First-principles data

Within GAM, SnZnCs2Se4 (I-42m) is found to have a formation energy of -0.73 eV per atom.

Within r2SCAN, a neutral Ge vacancy defect (Vac_Ge) in CuGePSe (R3m) (periodic cell with 28 atoms) is found to have a mean outward shift of the defect site's first shell of neighbours of -0.120 Å and a largest shift of a host atom of 0.162 Å.

Within r2SCAN+rVV10, S replacing Cl (S_Cl) (site 2 of 2) in NiCl2 (P63mc) (on 1 of 16 sublattice sites) is found to have a lattice constant a of 3.433 Å, a lattice constant c of 11.47 Å, a mean distance from the doped site to its 3 nearest neighbours of 2.282 Å and a change in volume per atom of -0.589 %.

Hf substituting for Sc in ScAlGe (P4/nmm) (1 in 8) was studied in r2SCAN, where its density of states within about 0.4 eV of the Fermi level equals 0.436 states/eV per atom.

Ca2Pd4Ga3Si (P-4m2) was studied in SCAN (remark: doubtful: it includes the strain energy of another functional's geometry), where its formation energy equals -0.80 eV per atom.

Within LDA, a neutral Sn-on-Si antisite (site 5 of 5) in SnSi11 (C222) (24-atom cell, Sn-rich) (remark: doubtful: it includes the strain energy of another functional's geometry) is found to have a formation energy of 0.51 eV.

A neutral Ba vacancy defect (Vac_Ba) (next to 3 Rh) in AgRh3Ba8 (R-3m) (periodic cell with 24 atoms) was studied in r2SCAN, where its mean outward shift of the defect site's first shell of neighbours equals 0.283 Å and its largest shift of a host atom equals 0.340 Å.

Bi replacing Sn (Bi_Sn) (site 2 of 4) in Sn8InCuAu6 (P-3m1) (on 1 of 24 sublattice sites) was studied in r2SCAN, where its substitution energy equals 0.33 eV.

Within LDA, a neutral Cd vacancy defect (Vac_Cd) in CdPb2S3 (Immm) (periodic cell with 30 atoms) is found to have a calculated widest gap near the Fermi level of 0.471 eV and a calculated gap between filled and empty levels of 0.000 eV.

güggenite (Cu2MgO3) was studied in r2SCAN, where its lattice constant a equals 4.023 Å, its lattice constant b equals 9.345 Å and its lattice constant c equals 3.177 Å. In experiments on it, a = 4, b = 9.35, c = 3.19 Å (diffraction, on the paper's own axes).

Within PET-OMat-S (machine-learned potential), ZnRu4V3 (R-3m) is found to have an elastic constant C44 of 89.33 GPa, a Poisson's ratio (Hill average) of 0.310, a longitudinal speed of sound in a polycrystal of 6.112 km/s, a transverse speed of sound in a polycrystal of 3.209 km/s and an elastic Debye temperature of 448.0 K.

W substituting for Y in tetragonal YC2 (I4/mmm) (1 in 16) was studied in AM05, where its density of states within about 0.4 eV of the Fermi level equals 0.262 states/eV per atom.

wolframite-type MoMgO4 was studied in r2SCAN+rVV10, where its formation energy equals -2.53 eV per atom. Experiment gives MoMgO4 (C2/m) a formation enthalpy of -1401.2 kJ/mol (298 K).

Within HSE06+D3(BJ), Sb replacing Se (Sb_Se) (site 4 of 5) in Hf4S2Se5Te (Pm) (on 1 of 20 sublattice sites) is found to have a calculated gap between filled and empty levels of 0.000 eV and a calculated widest gap near the Fermi level of 0.303 eV.

Li4GeO4 (Cmcm) was studied in PBEsol, where its static dielectric constant equals 7.1. Experiment gives Li4GeO4 (Cmcm) a static permittivity of 6.99 (powder, Hakki-Coleman microwave resonator).

Br replacing S (Br_S) (site 1 of 2) in Pb5S3Se2 (C2/m) (on 1 of 9 sublattice sites) was studied in r2SCAN (remark: doubtful: it includes the strain energy of another functional's geometry), where its substitution energy equals 0.13 eV.

A neutral Ag vacancy in Ca3Pd7Ag2 (C2/m) (36-atom cell) was studied in AM05, where its density of states within about 0.4 eV of the Fermi level equals 0.486 states/eV per atom.

Hg4Po3Te (Pm-3m) was studied in OFR2, where its volume equals 29.0 Å³ per atom.

Within PBEsol, ZnBeS2 (Cm) is found to have an electron effective mass of 0.40 electron masses.

TaZr2Se6 (C2/m) was studied in r2SCAN, where its density of states within about 0.2 eV of the Fermi level equals 0.326 states/eV per atom.

A neutral Se vacancy defect (Vac_Se) (site 1 of 9) in Pt4HfSe9Te (P3m1) (periodic cell with 45 atoms) was studied in GFN1-xTB (tight binding), where its density of states within about 0.4 eV of the Fermi level equals 0.440 states/eV per atom.

Within LDA, a (100)-oriented tetragonal YOCl surface (film thickness 9.7 Å) (remark: doubtful: it includes the strain energy of another functional's geometry) is found to have a surface energy of 1.01 J/m².

A neutral Ba vacancy defect (Vac_Ba) (8-fold site) in Ni3Ba2NaO6 (Fmmm) (periodic cell with 24 atoms) was studied in HISS (remark: doubtful: the cells may be in different spin or electronic states, so their differences needn't come from the stated change), where its calculated widest gap near the Fermi level equals 1.071 eV, its calculated gap between filled and empty levels equals 0.937 eV and its largest spin moment on one atom equals 0.833 μB.

A neutral vanadium interstitial in VSc2MgO6 (P1) (periodic cell with 30 atoms) was studied in HSE06, where its calculated widest gap near the Fermi level equals 2.670 eV, its calculated gap between filled and empty levels equals 2.670 eV, its net spin moment of the cell equals 6 μB and its largest spin moment on one atom equals 1.605 μB.